DFT results

SevenNet-l3i5 (machine-learned potential) gives IrCo3GeSi3 in R3 (at 7.5 GPa) (remark: without LO-TO splitting) a highest phonon wavenumber at q = 0 (without LO–TO splitting) of 416 1/cm.

MACE-MPA-0 (machine-learned potential) gives Ta2Si3C5 in R3m (remark: without LO-TO splitting) a highest phonon wavenumber at q = 0 (without LO–TO splitting) of 856 1/cm.

PBEsol+D3(BJ) predicts that zinc-blende cadmium telluride (remark: without LO-TO splitting) has a highest phonon wavenumber at q = 0 (without LO–TO splitting) of 157 1/cm. In experiments on it, the highest zone-centre phonon is 141 cm⁻¹ (Raman scattering).

PET-OMAD-S (machine-learned potential) gives WNbO4 in Cmmm (remark: without LO-TO splitting) a highest phonon wavenumber at q = 0 (without LO–TO splitting) of 709 1/cm.